How well do first-principles methods describe CuHPO3·2H2O (P212121)?

Volume: calculated: r²SCAN 9.11 Å³/atom | expt.: 9.20 Å³/atom (193 K, diffraction)